DFT results

compound, symmetry, case, theory, remark, result, measured
O2 Sn1, "P3₂21, trigonal", -, DFT-PBE, -, C33 43.88 GPa; C44 6.01 GPa; ν_VRH 0.368; longitudinal sound velocity vl (polycrystalline) 2.229 km/s; transverse wave speed cT in a polycrystalline solid 1.020 km/s; elastic Debye temperature θD 130.7 K, "O2 Sn1 (P42/mnm): Poisson's ratio = 0.29 (single crystal, Voigt-Reuss-Hill average of ultrasonic elastic constants); O2 Sn1 (cassiterite, P42/mnm): transverse speed of sound = 3.4 km/s (mean value for mineral); O2 Sn1 (rutile, P42/mnm): longitudinal speed of sound = 6.91 km/s (polycrystal), Debye temperature = 554.8 K (298 K, from elastic constants, Hill average of measured single-crystal constants)"
Sn3Ge3N8, Pm, +0.75% biaxial strain in the (001) plane, DFT-PBEsol, doubtful, directional harmonic mean hole mass ⟨1/mh*⟩⁻¹ 2.849 m0, -
ordered HgS₀.₅Te₀.₅, "P4/mmm, tetragonal", -, SevenNet-l3i5 (machine-learned potential), -, mean atomic volume 25.7 Å3/atom, -
Co1 Fe1 Ni2, "F4̄3m, cubic", -, DFT-PBE, -, density of states N(E) averaged over approximately EF ± 0.2 eV 1.131 states/eV per atom; Fermi velocity averaged over the Fermi surface 2.202 10⁵ m/s; spin polarisation near the Fermi level -70.63 %; largest single-site spin moment (m_max) 2.715 Bohr magnetons, -
In1 O6 Sr2 Ta1, "C2/m, monoclinic", -, DFT-PBEsol, -, mean atomic volume 13.4 Å3/atom, volume = 13.61 Å³/atom (diffraction)
2H-WSe₂, -, under biaxial strain of -2% in the (0001) plane, PBE+D3(BJ), -, strain-induced change in total energy 12.54 meV atom⁻¹; average in-plane stress (tensile positive) -5.086 GPa, -
Sn5S9Se, P3m1, -, MACE-MPA-0+D3(BJ) (machine-learned potential), -, mean atomic volume 22.6 Å3/atom, -
Mo3 Nb1, "Cmmm, orthorhombic", +2% [010] uniaxial strain, SCAN, -, density of states N(E) averaged over approximately EF ± 0.2 eV 0.477 states/eV per atom; Fermi velocity averaged over the Fermi surface 7.438 10⁵ m/s, -
ordered Hf₀.₂₅Ti₀.₇₅O₂, "C2/m, monoclinic", -, GFN1-xTB (tight binding), -, mean atomic volume 9.7 Å3/atom, -
Al1 As2 Ga5 P4, "P3m1, trigonal", -, GFN1-xTB (tight binding), -, C44 30.11 GPa, -
Pt1 Si1 Ti1, "F4̄3m, cubic", "-2.4% (001) biaxial strain, out-of-plane dimension fixed", DFT-PBE, without LO-TO splitting, highest-frequency Γ mode without LO–TO splitting 316 cm-1, -
Nb1 Re1 S2 Te2, -, "2D slab, biaxial in-plane strain ε = +3.6%", DFT-PBE, -, strain-induced change in total energy 30.66 meV atom⁻¹; average in-plane stress (tensile positive) 3.816 N/m, -
CoVSe4, Cmmm, at 7.5 GPa, DFT (LDA), -, maximum distance from Se to its first-shell neighbors 2.365 Å; dilatation ΔV/V -5.730 %, -
3R-LaCuO₂, -, under biaxial strain of +0.75% in the (0001) plane, PBEsol+U, -, calculated bandgap energy 2.93 eV, -
Mn3 Ni1 Pd1 Pt1, "Pmm2, orthorhombic", -, DFT-PBEsol, not the ground state, mean atomic volume 13.7 Å3/atom, -
AlBN2, P-6m2, -, LAK, -, calculated lowest direct band-gap energy E_dir 2.618 eV, -
Al1 In2 P3, "P3m1, trigonal", -, PET-OMat-S (machine-learned potential), -, shear modulus (VRH average) 35.41 GPa; modulus of elasticity (Hill average) 90.02 GPa; C11 118.2 GPa; C12 42.23 GPa; C13 34.52 GPa; C33 130.9 GPa, -
ordered IrGe₀.₅Si₀.₅, "Pmn2₁, orthorhombic", -3% [100] uniaxial strain, DFT-PBE, -, "density of states N(E) averaged over approximately EF ± 0.2 eV 0.455 states/eV per atom; strain-induced change in total energy 1.616 meV atom⁻¹; uniaxial stress (+ tensile, − compressive) -1.597 GPa", -
CuPt-ordered Ga₀.₅Al₀.₅As, -, -, DFT-r2SCAN, -, mean atomic volume 22.8 Å3/atom, -
Mg2 S3 Se1 Zn2, "P3m1, trigonal", in the Cd₂Zn₂S₃Se lattice, DFT-PBEsol, -, shear modulus (VRH average) 23.26 GPa; modulus of elasticity (Hill average) 60.66 GPa; C11 84.49 GPa; C12 37.31 GPa; C13 29.80 GPa, -
AgIn3, Immm, -, DFT-PBEsol, -, density of states N(E) averaged over approximately EF ± 0.2 eV 0.385 states/eV per atom, -
RbAgO, I4/mmm, "-1.5% biaxial strain in the (001) plane, other dimensions held", DFT-r2SCAN, doubtful, directional harmonic mean hole mass ⟨1/mh*⟩⁻¹ 3.666 m0, -
TaAg3, Pm-3m, "+3% uniaxial strain along [111], other dimensions held", AM05, doubtful, strain-induced change in total energy 10.35 meV atom⁻¹, -
Al2 N3 Sc1, "Cm, monoclinic", -, DFT-PBEsol, -, calculated bandgap energy 2.59 eV, -